Computed values

cubic antiperovskite Na3OCl, +2% biaxial strain in the (001) plane | DFT (PBE) | strain-induced change in total energy: 3.378 meV atom⁻¹ | mean biaxial stress (tension positive): 1.365 GPa
Rb3Sb in Fm-3m, at 2 GPa | DFT-LDA | volume: 35 Å3/atom
NbW in Cmmm, at 3 GPa | DFT (PBE) (remark: without LO-TO splitting) | highest phonon wavenumber at q = 0 (without LO–TO splitting): 233 cm-1
NbSSe, ultrathin sheet, -3% biaxial strain in its plane | GFN1-xTB (tight binding) | DOS near EF (about ±0.2 eV): 1.504 states/eV per atom | strain-induced change in total energy: 12.15 meV atom⁻¹ | average in-plane stress (tensile positive): -2.188 N/m
NiAs-type NiTe, +0.5% biaxial strain in the (0001) plane | DFT (PBEsol) (remark: without LO-TO splitting) | highest phonon wavenumber at q = 0 (without LO–TO splitting): 220 cm-1
ZrHfN2 in P-6m2 | revPBE | DOS near EF (about ±0.2 eV): 0.257 states/eV per atom
Ti5Mo2C3N4 in Cm, +3% biaxial strain in the (001) plane | DFT (PBEsol) (remark: doubtful) | strain-induced change in total energy: 28.78 meV atom⁻¹
NbReS4 in R3m, at 1.5 GPa | PBE+D3(BJ) | volume: 17 Å3/atom
Ti3VNi2Al6 in P2/m | DFT (PBEsol) | DOS near EF (about ±0.4 eV): 0.667 states/eV per atom
γ-Mg2GeO4 | revTPSS | volume: 10 Å3/atom; vs experiment: volume = 10.01 Å³/atom (diffraction)
SrZrPd2As2 in R3m | PET-OMat-S (machine-learned potential) | shear modulus (VRH average): 23.45 GPa | Hill Young's modulus EH: 63.47 GPa | c11: 132.2 GPa | c12: 60.03 GPa | c13: 48.10 GPa | c33: 89.28 GPa
HFeO2 in P-1 | r2SCAN meta-GGA | net magnetic moment μ: 0.0 μ_B/atom
HfNBr, ultrathin sheet | DFT-LDA | conduction band minimum below the vacuum level: 4.3 eV
ScIn2GaO6 in R3 | HSE06 hybrid DFT | calculated band gap Eg: 3.7 eV
tetragonal SrRuO3 in I4/mcm, -3% biaxial strain in the (001) plane | DFT-LDA | net magnetic moment μ: 0.2 μ_B/atom; vs experiment: unstrained SrRuO3 (perovskite): saturation moment per atom = 0.32 μB (approximate, ground state)
Mg2Zn3O5 in R3m, +1.6% biaxial strain in the (0001) plane | DFT (PBEsol) | εzz (z normal to the (0001) plane): -1.290 %
Ga2SeTe2 in R-3m | revPBE+D3 | DOS near EF (about ±0.2 eV): 0.373 states/eV per atom
MnGa in P213 | PET-OMat-S (machine-learned potential) | volume: 14 Å3/atom
RuCuAl12 in Amm2, at 10 GPa | r2SCAN meta-GGA | lowest ω_opt(Γ) (< 0 if imaginary): -30.38 cm-1
In2Ga3AlAs6 in P1 | PBE0@PBE | calculated min. direct gap: 1.528 eV
AlB7N4P4 in Pmm2 | PBE+D3(BJ) | a-axis lattice constant: 5.875 Å | cell length b: 6.525 Å | c: 5.110 Å | theoretical density: 2.396 g cm⁻³ | average nearest-neighbour interatomic distance: 1.596 Å
AuCuSn8 in C222, -0.5% uniaxial strain along [010] | PBE+D3(BJ) | DOS near EF (about ±0.2 eV): 0.430 states/eV per atom | strain-induced change in total energy: 0.146 meV atom⁻¹ | uniaxial stress (tension positive): -0.219 GPa
SrCu2O3 in Cmmm, at 1.5 GPa | DFT-LDA | volume: 12 Å3/atom
HfSSe, ultrathin sheet, -0.5% biaxial strain in its plane | HSE06@PBE | calculated min. direct gap: 2.551 eV
Sr2CaGa3Ge3H3 in R3 | DFT (PBEsol) | a-axis lattice constant: 7.213 Å | c: 14.41 Å | theoretical density: 4.952 g cm⁻³
Tl6AsSbO6 in Cm, at 3 GPa | HSE06@PBE | calculated min. direct gap: 1.954 eV
HfTiO4 in C2/m | PBE0 | calculated min. direct gap: 5.813 eV
HfTa2NbC4 in Cmmm, +3% uniaxial strain along [100], other dimensions held | DFT (PBEsol) | calculated band gap Eg: 0.0 eV
Mn2HfTiO6 in R3, +1% biaxial strain in the (0001) plane | SevenNet-l3i5 (machine-learned potential) | volume: 12 Å3/atom
Ga6PN5 in P31m, +1.5% biaxial strain in the (0001) plane, other dimensions held | DFT (PBEsol) (remark: without LO-TO splitting) | highest phonon wavenumber at q = 0 (without LO–TO splitting): 620 cm-1
Sc2Te3 in R-3m | PBE+D3(BJ) | B0: 34 GPa
O3-NaRhO2, +0.75% biaxial strain in the (0001) plane | DFT (PBEsol) (remark: without LO-TO splitting) | highest phonon wavenumber at q = 0 (without LO–TO splitting): 509 cm-1